Calculated properties

As measured, WMoS2Se2 (alloy, P63/mmc) has an optical gap of 1.74 eV (nanostructure, UV-Vis absorbance). Calculations on WMoS2Se2 (P-6m2) (+1% uniaxial strain along [1-100]) with B3LYP yield a computed band gap of 1.3 eV.

With r2SCAN, we obtain for MoSTe (R3m) (+3% isotropic strain within the (0001) plane) a computed band gap of 0.2 eV.

With HSE06@PBE, we obtain for GaIn2N4Y (Pm) a computed band gap of 1.6 eV.

With GW (G0W0 from PBE), we obtain for BaBiLi (P-6m2) a computed band gap of 0.8 eV.

Experimentally, MgO (rock-salt, Fm-3m) has a band gap of 7.8 eV (approximate). Calculations on B3 magnesium oxide with LDA yield a computed band gap of 3.5 eV.

Calculations on AuCu3Sn4 (P-3m1) with LDA yield a computed band gap of 0.0 eV.

In experiments on BN (hexagonal, P63/mmc), the band gap is 5.96 eV. Calculations on w-BN (P63mc) with PBE0@PBE yield a computed band gap of 7.2 eV.

With HSE06@PBE, we obtain for As2HgK4 (R-3m) a computed band gap of 1.4 eV.

In the lab, Ag2HgI4 (I-4) shows a band gap of 2.45 eV (nanostructure, diffuse reflectance). Calculations on Ag2HgI4 (silver tetraiodomercurate) (I-4) with r2SCAN yield a computed band gap of 1.6 eV.

Experimentally, W2Zr (Fd-3m) has a band gap of 0 eV (a metal, no gap). With PBE, we obtain for cubic Laves phase W2Zr a computed band gap of 0.0 eV.

Calculations on BaO6SrZr2 (P4/mmm) (+2.4% isotropic strain within the (001) plane) with PBE0@PBE yield a computed band gap of 5.6 eV.

With HSE06@PBE, we obtain for CaSnF4 (P4/nmm) (on the lattice of CaPbF4) a computed band gap of 4.5 eV.